compound	symmetry	system	measured	theory	result
zinc-blende ZnTe	-	-	volume 28.22 Å³/atom (diffraction)	PET-OMat-S (machine-learned potential)	volume per atom 29.5 Å3/atom
Au	No. 225	(001) in-plane biaxial strain of -1%	unstrained Au (Fm-3m): resistivity 2.3 μΩ cm (bonding wire)	r²SCAN	intrinsic resistivity at 300 K 2.8 μΩ-cm
fcc Cu	-	-	-	r²SCAN	near-Fermi-level density of states (DOS, window half-width ≈ 0.4 eV) 0.299 states/eV per atom
LiF	Fm-3m	+0.5% biaxial strain in the (111) plane	-	PET-OMat-S (machine-learned potential)	E(ε) − E(0) 0.180 meV/atom; average in-plane stress (tensile positive) 0.696 GPa